A Sn-on-Sb substitution (Sn(Sb)) (4-fold site) in nickel gold aluminum antimonide (Ni2AuAlSb2) (R3m) (1 out of 8) was studied in GGA-PBEsol, where its lattice constant a equals 4.168 Å, its lattice constant c equals 20.93 Å, its mean distance from the doped site to its 4 nearest neighbours equals 2.547 Å and its change in volume per atom equals -0.123 %.

The (001) surface of BaAg$_2$TiSe$_4$ (barium silver titanium selenide) (I222) (thickness t = 4.2 Å) was studied in GGA-PBEsol, where its surface energy equals 0.29 J/m².

Within GGA-PBE, the intermetallic IrCo$_4$(100) surface (C2/m) (thickness t = 3.6 Å) is found to have a net magnetic moment of 1.47 μB per atom.

The (001) surface of MgZnO$_2$ (magnesium zinc oxide) (I4$_1$/amd) (thickness t = 8.6 Å) was studied in GGA-PBEsol, where its calculated smallest direct gap equals 2.568 eV. Experimentally, MgZnO2 (alloy, P63mc) has a band gap of 4.5 eV (film).

intermetallic BaAl$_4$ (I4/mmm) was studied in vdW-DF-cx, where its density of states within about 0.4 eV of the Fermi level equals 0.282 states/eV per atom.

Ga$_2$AsSb (P3m1) was studied in PET-OMAD-S (machine-learned potential), where its volume equals 25.6 Å³ per atom.

The (010) surface of TiSi (Cmmm) (8.2 Å film) was studied in r²SCAN, where its work function equals 3.54 eV.

The (0001) surface of InGaO$_3$ (indium gallium oxide) (R-3) (thickness t = 9.4 Å) was studied in GGA-PBEsol, where its electron affinity equals 4.51 eV.

The (11-20) surface of PtSeTe (P3m1) (7.8 Å film) was studied in GGA-PBEsol, where its work function equals 5.05 eV.

A vanadium substitutional on Zr in Zr$_3$O (zirconium oxide) (P6$_3$22) (substituted fraction x = 1/18) was studied in GGA-PBEsol, where its density of states within about 0.4 eV of the Fermi level equals 0.716 states/eV per atom.

Within GGA-PBEsol, a neutral Pd monovacancy in Heusler LiPd$_2$Ga (Fm-3m) (cell size N$_{atoms}$ = 32) (remark: doubtful) is found to have a density of states within about 0.4 eV of the Fermi level of 0.365 states/eV per atom.

Within r²SCAN, ferroelectric orthorhombic ZrO$_2$ (remark: doubtful: it includes the strain energy of another functional's geometry) is found to have a formation energy of -3.78 eV per atom. Experimentally, ZrO2 (monoclinic, P21/c) has a formation enthalpy of -258.5 kcal/mol (298 K).

Within GGA-PBEsol, an Al substitutional on Pb in rocksalt PbTe (substituted fraction x = 1/16) (remark: doubtful: the moment doesn't fit the electron count, so bands are partly filled on this k-mesh) is found to have a net spin moment of the cell of 0.623 μB and a largest spin moment on one atom of 0.076 μB.

Within r²SCAN, α-Ta is found to have a bulk modulus of 203 GPa. Experiment gives it a bulk modulus of 200 GPa (298 K, isothermal).

Within optB88-vdW, Sn$_2$S$_2$SeTe (P3m1) (with -0.75% equibiaxial strain parallel to (0001) in the ordered crystal's frame) is found to have a density of states within about 0.4 eV of the Fermi level of 0.270 states/eV per atom.

Within r2SCAN+rVV10, the (110) surface of fluorite-type ScH2 (Fm-3m) (10.0 Å film) is found to have a density of states within about 0.2 eV of the Fermi level of 0.242 states/eV per atom.